Formula; Symmetry; System; Theory; Remark; Result; expt.
Tl2BaSn2Te4; C2/m; ε_[010] = +1.5%, uniaxial; r²SCAN; doubtful; "mean clamped-ion dielectric constant 12.19; orientationally averaged refractive index in the long-wavelength limit 3.491"; -
ordered Cd0.5Hg0.5Sn0.5Ge0.5As2; I-4; -; PET-MAD-S 1.6 (machine-learned potential); -; cell volume per atom 26.9 Å³ per atom; -
MgCdTe2; P-4m2; +3% biaxial strain in the (001) plane; r2SCAN+D3(BJ); -; "strain energy 6.627 meV/atom; average in-plane normal stress (+ tensile, − compressive) 1.031 GPa"; -
ordered In0.25Ga0.25Al0.5N; C2/m; under 12 GPa; r²SCAN; -; cell volume per atom 9.2 Å³ per atom; -
ZrAuCl6; P-1; -1% biaxial strain in the (010) plane; r2SCAN+D3(BJ); -; cell volume per atom 24.8 Å³ per atom; -
ordered BaHf0.75Ti0.25O3; Amm2; -; MACE-MPA-0 (machine-learned potential); -; lowest zone-center optical phonon frequency (negative if imaginary) 57.33 cm⁻¹; -
ordered In1.5Al0.5PN; Pmm2; -; HSE; doubtful: it includes the strain energy of another functional's geometry; formation energy from the elements -0.17 eV atom⁻¹; -
Ge3Si6C; Cm; ε_[001] = +3%, uniaxial; MACE-MPA-0 (machine-learned potential); -; "strain energy 7.201 meV/atom; uniaxial stress (tension positive) 3.995 GPa"; -
ordered In0.75Ga0.25Sb; Amm2; -; PET-MAD-S 1.6+D3(BJ) (machine-learned potential); -; "lowest zone-center optical phonon frequency (negative if imaginary) 34.28 cm⁻¹; orientation-averaged phonon thermal conductivity at 300 K 11.08 W/(m·K); mean phonon thermal conductivity κ_ph at 300 K, excluding phonon-isotope scattering 11.14 W/(m·K)"; -
CoGa2; P4/mmm; biaxially strained by +2% in the (110) plane, cell otherwise fixed; r²SCAN; -; "electron-phonon coupling parameter 0.386; electron MFP at 300 K 10.68 nm"; -
ordered Mg0.25Cd0.25Zn0.5Te; P3m1; -; GGA-PBEsol; doubtful; ε(0) 10.5; -
LaHBrI; R3m; in the unit cell of LaFBrI; HSE06+D3; -; calculated minimum direct energy gap 4.494 eV; -
CdMn2SnO6; R3; -; HSE; -; electron effective mass m* 1.37 m0; -
ordered CsYS1.5Te0.5; P3m1; -; SCAN; -; cell volume per atom 31.2 Å³ per atom; -
potassium nitrate (KNO3); R3m; -; r²SCAN; -; "a-axis lattice constant 5.454 Å; cell parameter along the c axis 8.694 Å; theoretical density 2.248 g/cm3; mean nearest-neighbour (NN) spacing 1.565 Å; min. O–1NN distance 1.262 Å; distance from oxygen to the furthest atom in its first coordination sphere 1.262 Å"; "a = 5.433, c = 8.825 Å (123 K, diffraction); KNO3 (Pnma): density = 2.105 g/cm³"
CaF2; Pnma; -; HSE; doubtful: it includes the strain energy of another functional's geometry; formation energy from the elements -4.03 eV atom⁻¹; CaF2 (Fm-3m): formation enthalpy = -1219.6 kJ/mol
Co2Al5; C2/m; -; r²SCAN; -; "a-axis lattice constant 8.398 Å; b 3.588 Å; cell parameter along the c axis 6.088 Å; theoretical density 4.614 g/cm3; mean nearest-neighbour (NN) spacing 2.535 Å; conventional unit cell angle β 97.42 °"; Co2Al5 (P63/mmc): density = 4.329 g/cm³ (X-ray)
V2O5; P-1; +2% uniaxial strain along [100], other dimensions held; HSE06+D3(BJ); -; lowest zone-center optical phonon frequency (negative if imaginary) 75.99 cm⁻¹; -
aluminum arsenide (AlAs); -; biaxially strained by -0.5% in the (111) plane; GGA-PBEsol; -; calculated minimum direct energy gap 1.901 eV; unstrained AlAs (F-43m): smallest direct gap = 3.13 eV (Γ point)
Mg2LuAg; F-43m; in the unit cell of Mg2LaAg; HSE; -; "electronic density of states near the Fermi level (within about 0.2 eV) 0.574 states/eV per atom; average Fermi velocity 6.719 10⁵ m/s"; -
GeSi6C; R3m; at 10 GPa; GGA-PBEsol; -; electronic density of states near the Fermi level (within about 0.2 eV) 0.092 states/eV per atom; -
MoAl4; I4/m; -; SOGGA; -; electronic density of states near the Fermi level (within about 0.2 eV) 0.514 states/eV per atom; -
ScTi4Cu; P4/mmm; -; r²SCAN; -; "ρ_ab (phonon-limited, 300 K) 56.50 μΩ-cm; c-axis resistivity due to electron-phonon scattering at 300 K 82.70 μΩ-cm; electron-phonon coupling parameter 0.474; electron MFP at 300 K 3.297 nm"; -
Sc2ZrAlN; P4/mmm; -; MACE-MPA-0 (machine-learned potential); -; cell volume per atom 17.2 Å³ per atom; -